AgCu2PS4 [Pmn21] by r2SCAN -> unit-cell edge length a 7.634 Å, b 6.267 Å, cell length c 6.175 Å, theoretical density 4.430 g/cm3, average nearest-neighbor distance ⟨d_NN⟩ 2.183 Å, minimum first-shell coordination distance d_min of Cu 2.281 Å [experiment: a = 7.632, b = 6.292, c = 6.176 Å (single crystal, 293 K, single-crystal X-ray diffraction, on the paper's own axes)]